DFT results

formula  space group  functional  average volume per atom [Å³ per atom]  experiment
Zr6PtSb2  P-62m  DFT (r2SCAN)  22.0  -
LiIr3  Imm2, No. 44  DFT (r2SCAN)  13.6  volume 13.57 Å³/atom (diffraction)
YNi2Si2  I4/mmm, No. 139  r2SCAN+rVV10  14.7  volume 14.97 Å³/atom (diffraction)
HgCd2Te3  Cc  r2SCAN+rVV10  34.6  -
TaOsTe4  Pmn2_1, No. 31  r2SCAN+rVV10  26.1  -
BaO3  Aea2  r2SCAN+rVV10  16.4  -
ordered Sr0.5Ca0.5Si2  P-3m1, No. 164  DFT (r2SCAN)  22.4  -
La12Ni6Sb  Im-3  DFT (r2SCAN)  28.3  -
HoCoSn  Pnma, No. 62  DFT (r2SCAN)  20.6  -
Mn2Pt5Zn  Pbam, No. 55  DFT (r2SCAN)  14.7  -
ordered ZnSe0.75S0.25  P-43m, No. 215  DFT (r2SCAN)  21.9  -
ordered In0.75Al0.25Sb  P-43m, No. 215  HSEsol  32.5  -
CaGeO3 (calcium metagermanate)  P-1, No. 2  DFT (r2SCAN)  13.5  volume 14.31 Å³/atom (diffraction)
VWNi6  Pmm2  DFT (r2SCAN)  11.2  -
Ag2InGaSe4  I-42m  DFT (r2SCAN)  26.4  -
ScAl2  I4_1/amd, No. 141  DFT (r2SCAN)  18.0  -